{"formula": "Ba2ZrTiO6", "sg": "No. 123", "case": "-2% biaxial strain in the (001) plane", "xc": "GGA-PBE", "calculated smallest direct gap [eV]": 2.280}
{"formula": "nickel(II) oxide", "sg": "No. 131", "xc": "PET-OMAD-S (machine-learned potential)", "volume [Å³/atom]": 9.5, "lab value": "NiO (Fm-3m): volume = 9.11 Å³/atom (diffraction)"}
{"formula": "Rb4PtPdF12", "sg": "No. 166", "xc": "GGA-PBE", "electron effective mass [m_e]": 5.05}
{"formula": "Cd2HgSeTe2", "sg": "P3m1", "case": "+1.5% biaxial strain in the (0001) plane, other dimensions held", "xc": "r²SCAN", "energy relative to the unstrained cell [meV/atom]": 3.889, "mean in-plane stress, positive in tension [GPa]": 1.363}